crystal	space group	system	functional	remark	result	measured
rhombohedral ordered MgS₀.₅Se₀.₅	R3̄m, no. 166	under biaxial strain of +1% in the (0001) plane	GW (G₀W₀@PBE)	-	theoretical lowest direct band-gap energy E_dir 4.022 eV	-
C54 titanium disilicide	-	uniaxially strained by -1.2% along [001]	DFT-r2SCAN	-	theoretical band gap Eg 0.00 eV	unstrained TiSi2 (Fddd): band gap 0 eV (a metal, no gap)
Cu2HgGeTe3Se	Cm	-	DFT-r2SCAN	-	average distance d_avg from Te to the 4 nearest atoms 2.651 Å	-
tetragonal Fe₂CoGe (iron cobalt germanide)	P4/mmm, no. 123	-	DFT-PBEsol	-	atomic volume 11.3 Å^3/atom	-
Cs2LiInF6	P-3m1	+2.25% shear strain between [11-20] and [0001]	DFT-r2SCAN	-	total energy per atom referenced to zero strain 0.172 meV atom⁻¹; shear stress 0.133 GPa	-
orthorhombic CaZn₂AlSi (calcium zinc aluminum silicide)	Imm2, no. 44	-	DFT-PBEsol	-	min. optical phonon freq. at Γ (imag. as negative) 111.0 cm^-1; λ 0.213; electron mean free path (EMFP) at 300 K 19.37 nm	-
SrPbS2O8	P-3m1	on the lattice of SrCaS2O8	DFT-HSE06	-	theoretical band gap Eg 5.72 eV	-
Ta3VRh4	I4/mmm	-	PET-OMat-S (machine-learned potential)	without LO-TO splitting	highest phonon wavenumber at q = 0 (without LO–TO splitting) 216 cm^-1	-
tetragonal AlCuInLiSe₄	I4̄, no. 82	-	DFT-PBEsol	-	hole effective mass mh* harmonically averaged over directions 0.501 m₀; isotropic shear modulus μ (Hill approximation) 19.68 GPa; VRH-averaged elastic modulus E 52.20 GPa; elastic tensor component C11 64.92 GPa; elastic tensor component C12 41.27 GPa; elastic tensor component C13 42.01 GPa	-
tetragonal Ag₂Rh₅ intermetallic	I4/mmm, no. 139	uniaxially strained by +3% along [001]	PET-OMat-S (machine-learned potential)	-	atomic volume 15.3 Å^3/atom	-
Pd9Cd2In	P-3m1	-	DFT-r2SCAN	-	E_f -0.35 eV/atom	-
cubic MgZrIrCo intermetallic	F4̄3m, no. 216	+3% biaxial strain parallel to (110), zero out-of-plane strain	DFT-r2SCAN	-	min. optical phonon freq. at Γ (imag. as negative) 152.1 cm^-1	-
cubic Ag₃AuIn₈ intermetallic	Pm3̄m, no. 221	-	DFT-r2SCAN	-	theoretical density 8.294 g/cm³; mean nearest-neighbour (NN) spacing 2.857 Å; a-axis length 6.605 Å; average distance d_avg from Au to the 8 nearest atoms 2.855 Å; average distance d_avg from Ag to the 8 nearest atoms 2.862 Å	-
orthorhombic Sr₂NiP (strontium nickel phosphide)	Amm2, no. 38	-	DFT-PBEsol	-	Voigt-Reuss-Hill Poisson ratio ν_VRH 0.276; polycrystalline longitudinal sound velocity 3.997 km/s; speed of sound (shear waves, polycrystal) 2.225 km/s; Debye temperature derived from elastic moduli 254.2 K	-
monoclinic Zr₂RuGe (zirconium ruthenium germanide)	P2₁/m, no. 11	at the lattice parameters of Zr₂CoGe	r²SCAN+rVV10	-	theoretical band gap Eg 0.00 eV	-
rhombohedral Ta₂W₄Mo intermetallic	R3̄m, no. 166	-	rev-vdW-DF2	-	atomic volume 16.4 Å^3/atom	-
Mn3Si	Pm-3n	-	DFT-r2SCAN	-	N(E) within ~0.2 eV of EF 0.861 states/eV per atom; spin polarisation in the vicinity of the Fermi level 57.16 %; largest on-site spin moment 1.789 μ_B	Mn3Si (D0_3, Fm-3m): ordered moment 0.19 μB (for Mn, 4.2 K, B/D sites)
cubic CsYRuH₆ (cesium yttrium ruthenium hydride)	F4̄3m, no. 216	-	DFT-r2SCAN	-	E_f -0.26 eV/atom	-
monoclinic ordered Cd₀.₅Hg₀.₅Se	Cm, no. 8	under biaxial strain of +1.5% in the (001) plane	Stillinger-Weber (force field)	without LO-TO splitting	highest phonon wavenumber at q = 0 (without LO–TO splitting) 243 cm^-1	-
orthorhombic ordered Ge₀.₂₅Si₀.₇₅	Pmm2, no. 25	-	DFT-PBEsol	-	atomic volume 20.6 Å^3/atom	-
NaN3	R-3m	-	DFT-PBEsol	without LO-TO splitting	highest phonon wavenumber at q = 0 (without LO–TO splitting) 2213 cm^-1	-
cubic Ca₃InO (calcium indium oxide)	Pm3̄m, no. 221	-	DFT-PBEsol	doubtful: two programs disagree under PBEsol	λ 0.674	-
orthorhombic CaSnPbTe₃ (calcium tin lead telluride)	Imm2, no. 44	-	PET-OMAD-S (machine-learned potential)	-	atomic volume 32.2 Å^3/atom	-
orthorhombic chromium monoboride	-	-	CHGNet 0.3.0 (machine-learned potential)	-	atomic volume 8.3 Å^3/atom	volume 8.50 Å³/atom (diffraction)
trigonal LaAuAs (lanthanum gold arsenide)	P3m1, no. 156	-	DFT-HSE06	-	theoretical band gap Eg 0.00 eV	-
orthorhombic ordered PbS₀.₂₅Se₀.₅Te₀.₂₅	Pmm2, no. 25	-	DFT-r2SCAN	-	a-axis length 4.381 Å; unit-cell edge length b 6.252 Å; c lattice constant 8.918 Å; theoretical density 7.794 g/cm³; mean nearest-neighbour (NN) spacing 2.992 Å; average distance d_avg from Pb to the 6 nearest atoms 3.131 Å	-
MgHgTe2	Cm	-	DFT-HSE06	-	theoretical band gap Eg 1.43 eV	-
rhombohedral MgSeSrTe	R3m, no. 160	-	M08-SO	-	theoretical lowest direct band-gap energy E_dir 4.358 eV	-
tetragonal MnRh₂Al₃ intermetallic	P4/mmm, no. 123	under biaxial strain of +2% in the (110) plane	DFT-r2SCAN	-	min. optical phonon freq. at Γ (imag. as negative) 105.6 cm^-1	-
TiSn2O6	P-31m	-	rigid-ion Morse (force field)	-	atomic volume 11.3 Å^3/atom	-
CaYB4	P6/mmm	on the lattice of CaScB4	DFT-r2SCAN	-	N(E) within ~0.2 eV of EF 0.232 states/eV per atom; polarization-averaged intraband plasma energy 3.887 eV; ωp (basal plane) 4.639 eV; ωp ∥ c 1.509 eV; product of resistivity and electron mean free path, averaged over directions 18.35 10⁻¹⁶ Ω m²; basal-plane ρλ 12.96 10⁻¹⁶ Ω m²	-
hexagonal TaNb₅N₆ (tantalum niobium nitride)	P6̄2m, no. 189	-	DFT-PBEsol	-	bulk elastic modulus 345 GPa	-